DFT results

Ba<sub>3</sub>CN<sub>3</sub> in #176 by r²SCAN+rVV10, from the Fermi surface → mean intraband plasma frequency 1.19 eV
lambda-LaBO<sub>3</sub> by r2SCAN → formation energy from the elements -3.34 eV atom⁻¹
BiRuTh in #216 by r2SCAN → formation energy from the elements -0.47 eV atom⁻¹
NiMoP<sub>2</sub> in #194 by r2SCAN → minimum directional plasma frequency 3.34 eV, largest principal plasma frequency 3.51 eV, root-mean-square band velocity at E<sub>F</sub> 4.78 10⁵ m/s, resistivity–MFP product 20.8 10⁻¹⁶ Ω m², ρ × λ (best axis) 20.1 10⁻¹⁶ Ω m², product of bulk resistivity and mean free path along the least favourable axis 21.2 10⁻¹⁶ Ω m²
MoCsO<sub>2</sub>F<sub>3</sub> in #74 by HSE06 → cell volume per atom 19.2 Å3/atom; vs expt.: volume = 17.89 Å³/atom (diffraction)
NbBa<sub>3</sub>Sb<sub>2</sub>NTe in #62 by r2SCAN → cell volume per atom 37.4 Å3/atom
Ta<sub>2</sub>Pb<sub>2</sub>O<sub>7</sub> in #46 by HSE06 → net spin moment 0.00 Bohr magnetons per atom
PbCsBO<sub>3</sub> in #198 by HSE06 → net spin moment 0.00 Bohr magnetons per atom
Be<sub>4</sub>Ba<sub>15</sub>O<sub>12</sub>Te<sub>7</sub> in #164 by r²SCAN with independent particles and HSE06's gap → linear absorption coefficient at a wavelength of 589 nm 0.00 per μm
Ga<sub>4</sub>Ni<sub>3</sub> in #65 by a learned potential, Reuss's bound at 300 K, on a structure that the potential relaxed and DFT didn't → Reuss-averaged bulk modulus B<sub>R</sub> at 300 K (ML potential) 134.5 GPa
Pb<sub>2</sub>K<sub>2</sub>Si<sub>2</sub>O<sub>7</sub> in #164 by HSE06 → calculated direct band gap 4.44 eV, calculated fundamental gap including spin–orbit effects 4.19 eV
BaGeF6 in R-3m by r²SCAN, fully quasi-harmonic → direction-averaged CLTE at 300 K (full QHA with r2SCAN) 23.6 ppm/°C